Simulation summary

Compound & Symmetry & Theory & Volume per atom [Å³/atom] & expt. \\
\hline
trigonal PtRb$_2$C$_2$ & P$\bar{3}$m1 & PBE & 27.2 & volume = 26.08 Å³/atom (diffraction) \\